Simulation summary

Au2CuInSn in P3m1 was studied in PET-OMAD-S (machine-learned potential) (remark: without LO-TO splitting), where its highest Γ-point phonon frequency equals 168 cm⁻¹.
Within GGA-PBE, MnAl in Pm-3m (remark: without LO-TO splitting) is found to have a highest Γ-point phonon frequency of 334 cm⁻¹.
Within LDA, β-MgCl2 in P-3m1 (+1.5% biaxial strain in the (0001) plane) (remark: without LO-TO splitting) is found to have a highest Γ-point phonon frequency of 343 cm⁻¹.
B2 YMg in Pm-3m, no. 221 was studied in r²SCAN (remark: without LO-TO splitting), where its highest Γ-point phonon frequency equals 230 cm⁻¹.
AuCaAs in P63/mmc, no. 194 (-1% biaxial strain in the (10-10) plane) was studied in GGA-PBEsol (remark: without LO-TO splitting), where its highest Γ-point phonon frequency equals 221 cm⁻¹.
hcp magnesium metal in P63/mmc, no. 194 (-3.6% biaxial strain in the (11-20) plane) was studied in rVV10 (remark: without LO-TO splitting), where its highest Γ-point phonon frequency equals 291 cm⁻¹. Measurements on unstrained Mg (hcp, P63/mmc) find a highest zone-centre phonon of 7.23 THz (290 K, Γ3+ mode, from force-constant fit to measured phonon data).
Within GGA-PBE, MgO (magnesia) (remark: without LO-TO splitting) is found to have a highest Γ-point phonon frequency of 373 cm⁻¹. Measurements on it find a highest zone-centre phonon of 396 cm⁻¹ (rocksalt, single crystal, 300 K, infrared spectroscopic ellipsometry).
Within GGA-PBEsol, ZnCdS2 in P3m1, no. 156 (+1% biaxial strain in the (0001) plane) (remark: without LO-TO splitting) is found to have a highest Γ-point phonon frequency of 331 cm⁻¹.
Within GGA-PBEsol, GeSi3 in P3m1 (remark: without LO-TO splitting) is found to have a highest Γ-point phonon frequency of 490 cm⁻¹. Experiment gives Si0.75Ge0.25 (diamond-type random alloy, Fd-3m) a highest zone-centre phonon of 502 cm⁻¹ (film, 300 K, Raman scattering).
Within PET-OMat-S (machine-learned potential), CsCl-type AuMg (-1.5% biaxial strain in the (111) plane) (remark: without LO-TO splitting) is found to have a highest Γ-point phonon frequency of 206 cm⁻¹.
Within GGA-PBEsol, Pb2ZrTiO6 (PZT 50/50) in P4mm, no. 99 (-1% uniaxial strain along [110]) (remark: without LO-TO splitting) is found to have a highest Γ-point phonon frequency of 784 cm⁻¹.
GeZr2O6 in C222, no. 21 was studied in rigid-ion Morse (force field) (remark: without LO-TO splitting), where its highest Γ-point phonon frequency equals 1044 cm⁻¹.